Simulation summary

We ran M06-HF on orthorhombic MgB₄ (Pnma, orthorhombic) (-1.2% biaxial strain in the (100) plane) and found that its calculated smallest direct gap is 4.740 eV. When monoclinic Cl (C2/m, monoclinic) is calculated with QSGW, the calculated smallest direct gap is 6.215 eV. When hexagonal beta-CuCNS (-2.4% uniaxial strain along [1-100]) is calculated with r²SCAN0, the calculated smallest direct gap is 4.548 eV. When CuCNS (rhombohedral beta-CuCNS, R3m) is measured, the smallest direct gap is 3.84 eV (film, UV-vis absorption). We ran DD-PBE0 on Si20H46N2O2Zn2 (P-1) and found that its calculated smallest direct gap is 5.474 eV. When BSe (R3m) is calculated with r²SCAN+rVV10, the calculated smallest direct gap is 3.251 eV. When PtS (P42/mmc) (+1.5% biaxial strain in the (001) plane) is calculated with GW (G0W0 from PBE), the calculated smallest direct gap is 1.280 eV. When unstrained PtS (P42/mmc) is measured, the optical gap is 0.8 eV (300 K, direct). We ran HSE06 on tetragonal ordered Mg₀.₂Cd₀.₄Zn₀.₄O (I4̄m2, tetragonal) (-0.8% biaxial strain in the (001) plane) and found that its calculated smallest direct gap is 1.913 eV and its median optical transition energy is 8.591 eV. We ran HSE06 on tetragonal Li₂MgTiS₄ (I4̄, tetragonal) and found that its calculated smallest direct gap is 3.786 eV.